Simulation summary

anatase (TiO₂), -2% uniaxial strain along [110] by DFT (PBE) → cell volume per atom 11.7 Å3/atom [experiment: unstrained TiO2 (I41/amd): volume = 11.17 Å³/atom (diffraction)]
CsNbS₃ (Pm3̄m) by DFT (PBEsol) → formation enthalpy -1.03 eV per atom
MnFeNiAl (F-43m) by RPBE (remark: doubtful: it includes the strain energy of another functional's geometry) → formation enthalpy -0.24 eV per atom
Sc₃InN₄ (Cmmm), -1.2% biaxial strain in the (001) plane by GLLB-SC → conduction-band effective mass 0.41 m_0
Cu₂ScAlO₄ (C2/m) by DFT (PBEsol) → formation enthalpy -2.23 eV per atom
CoCuTe₄ (P2₁/c) by PW91 → cell volume per atom 22.8 Å3/atom
ScNiP (F4̄3m) by r2SCAN meta-GGA → ν (Hill average) 0.253, polycrystalline longitudinal sound velocity 6.841 km s⁻¹, transverse wave speed cT in a polycrystalline solid 3.934 km s⁻¹, Debye characteristic temperature from elastic data 526.5 K
Mg₂CdZnTe₄ (P3m1) by DFT (PBEsol) → lowest zone-centre optic mode frequency (negative when imaginary) 24.84 cm-1
InGaPAs (Cm) by DFT (PBEsol) → ⟨d⟩ from the As site to its 4 NNs 2.534 Å
SnSi3Ge4 (Amm2), -1% biaxial strain in the (010) plane by DFT (PBE) → longest Ge bond length in the first coordination shell 2.606 Å, perpendicular strain ε⊥ along the (010) normal 0.515 %
MoSSe, 2D sheet, -1% biaxial strain in its plane by DFT (PBEsol) (remark: doubtful) → conduction band minimum below the vacuum level 3.71 eV
GaSbSe₂Te, 2D sheet, +3% biaxial strain in its plane by DFT (PBE) → average nearest-neighbor distance 2.791 Å, thickness between the outermost atoms 6.587 Å, minimum first-shell distance around Sb 2.814 Å, longest Sb bond length in the first coordination shell 3.142 Å
GeSe₂ (P3̄m1) by PBE+D3(BJ) (remark: doubtful) → avg. Fermi velocity vF 3.307 10⁵ m/s
NbP (I41md), -2% biaxial strain in the (001) plane by PET-MAD-S 1.6 (machine-learned potential) → lowest zone-centre optic mode frequency (negative when imaginary) 178.1 cm-1
Cs2SnPbCl3Br3 (Pm), at 1.5 GPa by LAK → conduction-band effective mass 0.23 m_0
TiWS₂Se₂, 2D sheet by DFT (PBEsol) → average nearest-neighbor distance 2.437 Å, thickness between the outermost atoms 3.231 Å, lattice constant a 3.258 Å, b-axis length 5.727 Å, ⟨d⟩ from the W site to its 6 NNs 2.466 Å
VSeS (P-6m2) by optB86b-vdW → density of states within about 0.4 eV of the Fermi energy 0.537 states/eV per atom, electron spin polarization in an energy window around EF -12.80 %, max. atomic spin moment ms 0.748 μB
PbSrHf2O6 (P-6m2) by r2SCAN meta-GGA → D_calc 8.082 g/cm³, average nearest-neighbor distance 2.227 Å, lattice constant a 5.687 Å, c-axis lattice parameter 5.485 Å, ⟨d⟩ from the Hf site to its 6 NNs 2.074 Å
Cd5S4Te (R3m), +0.75% uniaxial strain along [0001] by DFT (PBEsol) → calculated band gap 0.00 eV [experiment: CdS0.8Te0.2 (alloy): optical gap = 2.0 eV (film, direct allowed transition, Tauc plot)]
Sr₂BN₂Cl (R3̄m) by PET-OMAD-S (machine-learned potential) → bulk modulus 49 GPa
InGa3O6 (Cm), +0.75% uniaxial strain along [010] by PBE+D3(BJ) → calculated min. direct gap 1.574 eV [experiment: In0.5Ga1.5O3 (alloy, monoclinic beta-Ga2O3 type (dominant), C2/m): band gap = 4.55 eV (film)]
Bi₂InSb₃Se₉, 2D sheet by DFT (PBEsol) (remark: doubtful) → conduction band minimum below the vacuum level 4.77 eV
chalcopyrite MgSiAs₂ by DFT (PBE) → D_calc 3.486 g/cm³, average nearest-neighbor distance 2.449 Å, lattice constant a 5.968 Å, c-axis lattice parameter 10.82 Å, ⟨d⟩ from the As site to its 2 NNs 2.386 Å [experiment: a = 5.908, c = 10.6 Å]
Zn₄S₃Se (Pm) by DFT (PBEsol) → cell volume per atom 20.0 Å3/atom
CuAlSi2O6 (C2/c) by DFT (PBEsol) → orientationally averaged effective hole mass (harmonic average) 4.410 m_0
MoReS4 (P-3m1), at 1 GPa by PBE+D3(BJ) → cell volume per atom 16.7 Å3/atom
CoPt₃Cu₃ (Imm2), +2.25% biaxial strain in the (001) plane by EAM (force field) → E_strained − E_unstrained 10.74 meV per atom, average in-plane stress (tensile positive) 5.910 GPa
TaNbN₂ (C2/m), -1.5% biaxial strain in the (001) plane by MACE-MPA-0 (machine-learned potential) → E_strained − E_unstrained 10.00 meV per atom, average in-plane stress (tensile positive) -10.08 GPa
Ca₄ScV₂O₉ (Fmm2) by r2SCAN meta-GGA → net spin moment 0.00 μB/atom
Pb₃HfSn₂O₉ (P4/mmm) by DFT (PBE) → conduction-band effective mass 0.32 m_0
WMoS4 (P-6m2) by rev-vdW-DF2 → cell volume per atom 17.9 Å3/atom
h-BN by rev-vdW-DF2 → c33 36.18 GPa, c44 3.91 GPa, ν (Hill average) 0.226 [experiment: C33 = 32 GPa (hexagonal), C44 = 2.52 GPa (hexagonal, pyrolytic), Poisson's ratio = 0.2 (hexagonal (h-BN))]